Calculated properties

monoclinic ordered Sn₀.₂₅Si₀.₇₅ [#11]
functional: DFT-PBEsol
remark: without LO-TO splitting
ω_max(Γ): 476 cm⁻¹

tetragonal BaPbZrNbO₆ [#131]
functional: DFT-PBEsol
crystallographic density D_x: 7.465 g/cm³
⟨d_NN⟩: 2.201 Å
length of lattice vector a: 5.811 Å
c-axis length: 8.228 Å

rhombohedral NbV₂MoS₆ [#146], +1.5% equibiaxial strain in (0001)
functional: DFT-PBE
theoretical band-gap energy: 0.00 eV

trigonal K₂Sb₂Al₂O₇ [#164]
functional: r2SCAN+D3(BJ)-ATM
mean atomic volume: 16.9 Å³/atom
experiment: volume = 17.00 Å³/atom (293 K, diffraction)

orthorhombic HfTaNb₂Si₄ [#47]
functional: DFT-PBE
ΔH_f: -0.34 eV/atom

orthorhombic TiSi (titanium monosilicide) [#65], -2.4% uniaxial strain parallel to [001]
functional: PET-MAD-S 1.6 (machine-learned potential)
wavenumber of the lowest-lying optical phonon at the Brillouin zone centre (negative if imaginary): 153.1 cm⁻¹

cubic CdZnSc₄O₈ [#216], +4.5% shear, axes [110] and [001]
functional: DFT-PBEsol
theoretical direct band gap: 2.865 eV

Al2AsSb [P4/mmm]
functional: PET-MAD-S 1.6 (machine-learned potential)
bulk modulus: 74 GPa

γ-tin(IV) nitride
functional: r2SCAN+D3(BJ)+SOC
mean atomic volume: 13.1 Å³/atom

CsAgCrO3 [C2/c]
functional: PBE+U
ΔH_f: -1.60 eV/atom

Hf₂Pt₂Se₃S₅, 2D sheet, +3% in-plane biaxial strain
functional: AM05
ionisation energy: 5.87 eV

tetragonal CdGeO₂ [#99], 1 GPa
functional: rev-vdW-DF2
remark: doubtful: it relaxed to a cell whose proportions differ from the given one's by over 8%
mean atomic volume: 13.9 Å³/atom

Mo₃AlC₂ MAX phase
functional: PET-OMat-S (machine-learned potential)
mean atomic volume: 12.4 Å³/atom

trigonal ordered WS₀.₅Se₁.₅ [#156]
functional: DFT (LDA)
remark: doubtful: it includes the strain energy of another functional's geometry
ΔH_f: -0.69 eV/atom

AgCo2AsO4 [Pmn21]
functional: PBE+U
length of lattice vector a: 6.677 Å
lattice parameter b: 7.058 Å
c-axis length: 4.897 Å

Cd4S2SeTe [Pm], at 1 GPa
functional: PBE+D3(BJ)
mean atomic volume: 27.8 Å³/atom

Cd3ZnTe4 [Cm], +1.5% biaxial strain in the (001) plane
functional: DFT-r2SCAN
d_max from Cd to its first coordination shell: 2.864 Å
lattice strain Δd/d_0 of the (001) planes: -1.599 %

V3CN2 [C2/m]
functional: PET-OMat-S (machine-learned potential)
bulk modulus: 294 GPa

cubic ZrIn₃N₄ [#221]
functional: DFT (LDA)
theoretical band-gap energy: 0.00 eV

orthorhombic iron diselenide, +2.4% strain along the [010] axis, no transverse cell relaxation
functional: DFT-PBE
remark: doubtful
theoretical direct band gap: 0.787 eV

orthorhombic ordered Si₀.₁₂₅Ge₀.₈₇₅ [#25]
functional: DFT (LDA)
mean atomic volume: 21.9 Å³/atom

tetragonal Pb₂InTaO₆ (lead indium tantalate) [#123]
functional: r2SCAN+rVV10
wavenumber of the lowest-lying optical phonon at the Brillouin zone centre (negative if imaginary): -167.0 cm⁻¹

α-iron disilicide, +0.75% uniaxial strain parallel to [100]
functional: DFT-PBE
theoretical band-gap energy: 0.00 eV
experiment: unstrained FeSi2 (β, Cmce): band gap = 0.85 eV (direct, approximate)

GeSi2N4 [I-42d]
functional: GFN1-xTB (tight binding)
theoretical band-gap energy: 3.53 eV

hexagonal ordered Sn₁.₅Ge₁.₅N₄ [#174], -1% equibiaxial strain in (0001)
functional: PBE+D3(BJ)
theoretical band-gap energy: 1.02 eV

monoclinic InGaAlP₃ [#8]
functional: DFT-PBEsol
remark: without LO-TO splitting
ω_max(Γ): 424 cm⁻¹

monoclinic ordered Sn₀.₂₅Si₀.₇₅O₂ [#5]
functional: SevenNet-0 (machine-learned potential)
Hill shear modulus: 24.53 GPa
Young's modulus (Voigt–Reuss–Hill average): 43.42 GPa

cubic TiIn₃N₄ [#221]
functional: SCAN
electronic density of states near the Fermi level (within about 0.2 eV): 0.413 states/eV per atom

rhombohedral CdZrO₃ (cadmium zirconate) [#161]
functional: DFT-PBEsol
wavenumber of the lowest-lying optical phonon at the Brillouin zone centre (negative if imaginary): 86.19 cm⁻¹

hexagonal VN (vanadium mononitride) [#186]
functional: DFT-PBE
Fermi-level density of states: 0.487 states/eV per atom
average Fermi velocity: 2.230 10⁵ m/s

trigonal SnReSe₄ [#156], 2 GPa
functional: r2SCAN+rVV10
magnetization M: 0.36 μB/atom

MnFePt2Ni4 [Pmmm]
functional: PET-OMat-S (machine-learned potential)
Hill shear modulus: 94.95 GPa
Young's modulus (Voigt–Reuss–Hill average): 236.8 GPa
Voigt-Reuss-Hill Poisson ratio ν_VRH: 0.247
polycrystalline P-wave velocity: 4.812 km/s
polycrystalline transverse sound velocity: 2.791 km/s
Debye temperature derived from elastic moduli: 397.0 K